DFT results

Crystal, Symmetry, experiment, Functional, Volume [Å³/atom]
LaNiSb, P63/mmc, -, DFT-r2SCAN, 23.8
Zr2Ga2SiTe, Cmcm, -, r²SCAN+rVV10, 19.5
ScZr2Po3Te3, P-31m, -, r²SCAN+rVV10, 31.9
Ir5In2Ga4, I4/mmm, -, DFT-r2SCAN, 15.4
alpha-bismuth triborate, -, volume 11.13 Å³/atom (diffraction), DFT-r2SCAN, 11.4
PbSnF6, R-3, -, r²SCAN+rVV10, 13.1
DyVO4 (dysprosium vanadate), I41/amd, volume 13.34 Å³/atom (diffraction), DFT-PBEsol, 13.1
BaSn2N2, P-3m1, -, r²SCAN+rVV10, 20.3
LaRu, Pm-3m, -, DFT-r2SCAN, 22.4
Ta6Nb2Hg3C4, P-3m1, -, DFT-r2SCAN, 15.5
HfVP, I4/mmm, -, DFT-r2SCAN, 15.0
InOF, Fddd, volume 12.48 Å³/atom (diffraction), DFT-r2SCAN, 12.6
Ba2CuAu, Amm2, -, DFT-PBE, 33.8
RhB3S3, Cm, -, DFT-r2SCAN, 12.2
elpasolite CLYC, -, volume 28.82 Å³/atom (diffraction), r²SCAN+rVV10, 28.0
Ta5Ni6Sn6, P31, -, DFT-r2SCAN, 18.3
K2SiF6 (potassium hexafluorosilicate), P-3m1, K2SiF6 (Fm-3m): volume 14.99 Å³/atom (diffraction), DFT-r2SCAN, 13.3
YSb2O4Cl, P4/mmm, -, DFT-r2SCAN, 15.6
CsSiN2H, Cmcm, -, r²SCAN+rVV10, 16.3
BeCo2O4, P-3m1, -, DFT-r2SCAN, 8.1
TlAg3Te2, C2/m, -, r²SCAN+rVV10, 26.3
CsLiCl2, P4/nmm, -, r²SCAN+rVV10, 27.7
AcOs2B2, Fddd, -, DFT-r2SCAN, 16.0
PdSn7F32, P4/mmm, -, optB86b-vdW, 13.2
Na2MgS2, P3m1, -, r²SCAN+rVV10, 21.0
CaMg2Al20, P4/nmm, -, DFT-r2SCAN, 17.3
Ce2ReN3, Immm, -, r²SCAN+rVV10, 13.9
Cu5Be2In, P4/mmm, -, DFT-r2SCAN, 11.7
KAg2Si2, I4/mmm, -, DFT-PBE, 21.3
CaTaSbO6, P312, -, DFT-r2SCAN, 13.4
CrVSe2Cl2, Pmm2, -, r²SCAN+rVV10, 21.6
RbAlMo2O8, C2/m, -, DFT-r2SCAN, 17.0